With r²SCAN+D3(BJ)-ATM, we obtain for strontium bismuth selenide (Sr3Bi2Se6) (space group R-3m, No. 166) (-1.5% uniaxial strain along [1-100]) a mean atomic volume of 29.7 Å³ per atom.

Calculations on SnGe2SiO8 (space group Immm, No. 71) with r²SCAN+rVV10 yield a mean atomic volume of 9.6 Å³ per atom.

With PET-MAD-S 1.6+D3(BJ) (machine-learned potential), we obtain for high-temperature hexagonal barium aluminum oxide (-0.75% uniaxial strain along [1-100]) a mean atomic volume of 14.7 Å³ per atom. As measured, unstrained BaAl2O4 (P6322) has a volume of 14.88 Å³/atom (diffraction).

Calculations on intermetallic Cu3In4 (space group Cmmm, No. 65) with DFT (r2SCAN) yield a mean atomic volume of 18.6 Å³ per atom.

Calculations on Ag3AsSe4 (space group P-43m) (-0.8% biaxial strain in the (111) plane) with DFT (r2SCAN) yield a mean atomic volume of 26.0 Å³ per atom.

Calculations on TaPd2Al (space group P4/mmm) (+1% biaxial strain in the (001) plane) with hybrid DFT (HSE06) yield a mean atomic volume of 15.2 Å³ per atom.

Calculations on intermetallic PdNi2Ga (space group P4/mmm, No. 123) with HSEsol yield a mean atomic volume of 12.4 Å³ per atom.

With DFT (r2SCAN), we obtain for K2ThSnSe2S2 (space group P2/m, No. 10) a mean atomic volume of 29.9 Å³ per atom.

Calculations on BeMg3STe3 (space group R3m, No. 160) with DFT (PBEsol) yield a mean atomic volume of 27.4 Å³ per atom.

Calculations on Cd2SnO4 (space group Pbam) (-2.4% biaxial strain in the (100) plane) with hybrid DFT (HSE06) yield a mean atomic volume of 12.3 Å³ per atom. Experimentally, unstrained Cd2SnO4 (Pbam) has a volume of 12.51 Å³/atom (diffraction).

With r²SCAN+rVV10, we obtain for InAl3P3Sb (space group Pmm2) (+1.5% biaxial strain in the (001) plane) a mean atomic volume of 23.9 Å³ per atom.

With DFT (PBEsol), we obtain for intermetallic MgRh5 (space group R32, No. 155) (+1.2% biaxial strain in the (0001) plane) a mean atomic volume of 14.0 Å³ per atom.

With r²SCAN+rVV10, we obtain for intermetallic CaCu2AgZn2 (space group P-3m1, No. 164) a mean atomic volume of 17.0 Å³ per atom.

With PET-OMat-S (machine-learned potential), we obtain for TaNiCo4 (space group F-43m) a mean atomic volume of 12.0 Å³ per atom.

With DFT (LDA), we obtain for HgGa4P4Te (space group R3m) (-2.4% biaxial strain in the (0001) plane) a mean atomic volume of 21.3 Å³ per atom.

With r²SCAN+SOC, we obtain for intermetallic Ba2PtZn (space group Amm2, No. 38) a mean atomic volume of 32.8 Å³ per atom.

Calculations on lithium copper scandium selenide (LiCuSc2Se4) (space group I-42m, No. 121) with PET-OMat-S (machine-learned potential) yield a mean atomic volume of 25.6 Å³ per atom.

With DFT (LDA), we obtain for GaAlAsSb (space group Pmc2_1, No. 26) a mean atomic volume of 25.3 Å³ per atom.

With PET-OMat-S (machine-learned potential), we obtain for rubidium gold sulfide (RbAuS2) (space group Pmmm, No. 47) a mean atomic volume of 29.5 Å³ per atom.

Calculations on Ga3NPAs (space group Imm2, No. 44) with DFT (r2SCAN) yield a mean atomic volume of 17.7 Å³ per atom.

With r²SCAN+rVV10, we obtain for MgNb2Rh3 (space group P4/mmm) a mean atomic volume of 15.3 Å³ per atom.

With PET-OMat-S (machine-learned potential), we obtain for Hg2Zn2Se3Te (space group P-4m2, No. 115) a mean atomic volume of 28.4 Å³ per atom.

Calculations on zirconium hafnium titanium oxide (Zr2Hf3TiO2) (space group Imm2, No. 44) with DFT (r2SCAN) yield a mean atomic volume of 16.7 Å³ per atom.

Calculations on intermetallic Au6In (space group P4/mmm, No. 123) with r²SCAN+rVV10 yield a mean atomic volume of 19.0 Å³ per atom.

Calculations on W4S5Se3 (space group P3m1) with r²SCAN+D3(BJ) yield a mean atomic volume of 18.9 Å³ per atom.

With DFT (PBEsol), we obtain for MgTaRh2 (space group I4/mmm) a mean atomic volume of 15.0 Å³ per atom.

With HISS, we obtain for Hf4C3O (space group Cmmm, No. 65) a mean atomic volume of 12.2 Å³ per atom.

Calculations on AlB2N3 (space group Imm2, No. 44) (at 4 GPa) with DFT (PBEsol) yield a mean atomic volume of 7.2 Å³ per atom.

With PET-OMat-S (machine-learned potential), we obtain for HfTaNb2N4 (space group P4mm) a mean atomic volume of 11.1 Å³ per atom.

Calculations on Ag2Ga2GeO6 (space group C2/m, No. 12) (at 9 GPa) with hybrid DFT (HSE06) yield a mean atomic volume of 11.6 Å³ per atom.

With MACE-MPA-0 (machine-learned potential), we obtain for Ta7NbPt2 (space group Amm2) a mean atomic volume of 17.6 Å³ per atom.

With DFT (LDA), we obtain for ZnP2 (zinc diphosphide) (space group I4_122, No. 98) a mean atomic volume of 17.6 Å³ per atom. In experiments on ZnP2 (P43212), the volume is 19.82 Å³/atom (diffraction).